PtZn3 in I4/mmm by DFT (PBEsol) → density of electronic states g(E) within roughly 0.2 eV on either side of the Fermi level 0.229 states/eV per atom, ⟨vF⟩ 9.766 10⁵ m/s, G_VRH 58.40 GPa, polycrystalline Young's modulus (Hill) 155.5 GPa, single-crystal elastic constant C11 200.3 GPa, single-crystal elastic constant C12 154.8 GPa
monoclinic RuO₄ in C2/c by HSE06+D3 → calculated lowest direct band-gap energy E_dir 3.928 eV
tetragonal Ag₂CuGa₂ in I4mm by r2SCAN+rVV10 → average volume per atom 15.5 Å³/atom
hexagonal Y₃Ni₂AuAl₃ in P6̄2m by SevenNet-0 (machine-learned potential) → min. optical phonon freq. at Γ (imag. as negative) 65.27 cm-1
monoclinic Sr₂ZrIrO₆ in C2/m, at 2 GPa by DFT (LDA) → magnetization M 0.00 μB per atom
rhombohedral Hf₄C₃O in R3̄m by DFT (r2SCAN) → density of electronic states g(E) within roughly 0.2 eV on either side of the Fermi level 0.276 states/eV per atom
15R-SiC in R3m, +0.75% shear strain between [11-20] and [1-100] by BLYP (remark: doubtful) → electron effective mass 0.37 mₑ [experiment: unstrained SiC (15R, R3m): electron mass 1 m_e]
Cs2PF6 in Fm-3m by DFT (r2SCAN) → G_VRH 6.53 GPa, polycrystalline Young's modulus (Hill) 17.52 GPa, single-crystal elastic constant C11 26.32 GPa, single-crystal elastic constant C12 14.30 GPa, single-crystal elastic constant C44 6.91 GPa, polycrystalline Poisson's ratio ν (Hill average) 0.341
tetragonal CaIr₂In₇ in I4/mmm by hybrid DFT (HSE06) (remark: without LO-TO splitting) → top zone-centre optical mode 212 cm-1
monoclinic AgNCO in P2₁/m, at 4.5 GPa by DFT (LDA) → calculated energy band gap 3.05 eV
ZnTe in P6422, -1.2% biaxial strain in the (11-20) plane by WC → electron effective mass 0.06 mₑ [experiment: unstrained ZnTe (F-43m): electron mass 0.13 m_e]
rhombohedral K₂FeRuO₆ in R3m, -1% uniaxial strain along [0001] by DFT (r2SCAN) → cell length a 5.226 Å, unit-cell parameter c 17.07 Å, density ρ 4.086 g/cm^3, average nearest-neighbour interatomic distance 2.066 Å, minimum first-shell coordination distance d_min of Fe 1.877 Å, longest Fe bond length in the first coordination shell 1.880 Å